crystal & symmetry & method & result & lab value \\
\hline
CsRb2Ho(PO4)2 & P-3m1 & DFT (r2SCAN) & ε_inf 2.73; min. optical phonon freq. (Γ point) 38 cm⁻¹; maximum phonon frequency ω_max at Γ (with NAC) 1152 cm⁻¹ & - \\
CaMgF4 & P21/c & DFT (r2SCAN) & ε_inf 2.07; min. optical phonon freq. (Γ point) 68 cm⁻¹; maximum phonon frequency ω_max at Γ (with NAC) 583 cm⁻¹ & - \\
Na8Si7O18 & R-3m & DFT (r2SCAN) & ε_inf 2.53; wavenumber of the softest optical phonon 70 cm⁻¹; maximum phonon frequency ω_max at Γ (with NAC) 1181 cm⁻¹; polar coupling factor 1/ε(∞) − 1/ε(0) 0.2668 & - \\
thortveitite-type YDS & - & PBE0 & ε_inf 2.93; min. optical phonon freq. (Γ point) 115 cm⁻¹; maximum phonon frequency ω_max at Γ (with NAC) 1155 cm⁻¹ & - \\
gallium(III) arsenate & C2221 & r2SCANh & ε_inf 2.64; min. optical phonon freq. (Γ point) 66 cm⁻¹; maximum phonon frequency ω_max at Γ (with NAC) 993 cm⁻¹ & - \\
Ca5Cr2N7 & P-1 & DFT (r2SCAN) & ε_inf 5.90; min. optical phonon freq. (Γ point) 108 cm⁻¹; maximum phonon frequency ω_max at Γ (with NAC) 917 cm⁻¹; ω_min of the polar optical modes 108 cm⁻¹; birefringence Δn at zero frequency 0.829 & - \\
Zn2SiTe4 & I-42m & HSEsol & ε_inf 7.79; min. optical phonon freq. (Γ point) 58 cm⁻¹; maximum phonon frequency ω_max at Γ (with NAC) 385 cm⁻¹ & - \\
CrVMoO7 & P-1 & HSE06, on the structure from r2SCAN+U & ε_inf 4.02 & - \\
monoclinic InVO4 & C2/m & hybrid DFT (HSE06) & ε_inf 3.63; min. optical phonon freq. (Γ point) 48 cm⁻¹; maximum phonon frequency ω_max at Γ (with NAC) 1084 cm⁻¹ & - \\
SrZrO3 & Pnma & PBE0 & ε_inf 4.00; min. optical phonon freq. (Γ point) 94 cm⁻¹; maximum phonon frequency ω_max at Γ (with NAC) 800 cm⁻¹; average frequency of the IR-active modes 161 cm⁻¹ & - \\
Rb2Ge2S5 & C2/c & r2SCANh & ε_inf 3.51; min. optical phonon freq. (Γ point) 21 cm⁻¹; maximum phonon frequency ω_max at Γ (with NAC) 482 cm⁻¹ & - \\
AgZn2GaS4 & I-42m & hybrid DFT (HSE06) & ε_inf 5.45; min. optical phonon freq. (Γ point) 61 cm⁻¹; maximum phonon frequency ω_max at Γ (with NAC) 389 cm⁻¹ & - \\
Ruddlesden–Popper Sr3Ti2O7 & I4/mmm & hybrid DFT (HSE06) & ε_inf 4.50; min. optical phonon freq. (Γ point) 83 cm⁻¹; maximum phonon frequency ω_max at Γ (with NAC) 747 cm⁻¹ & electronic permittivity 4.7 (powder, infrared reflectivity fit) \\
Cu2SiSe3 & Cc & DFT (r2SCAN) & ε_inf 10.20 & - \\
CdBeS2 & Pna21 & DFT (r2SCAN) & ε_inf 5.31; min. optical phonon freq. (Γ point) 60 cm⁻¹; maximum phonon frequency ω_max at Γ (with NAC) 589 cm⁻¹; average frequency of the IR-active modes 212 cm⁻¹ & - \\
LiHgPO4 & P-421m & r2SCANh & ε_inf 3.15; min. optical phonon freq. (Γ point) 53 cm⁻¹; maximum phonon frequency ω_max at Γ (with NAC) 1129 cm⁻¹ & - \\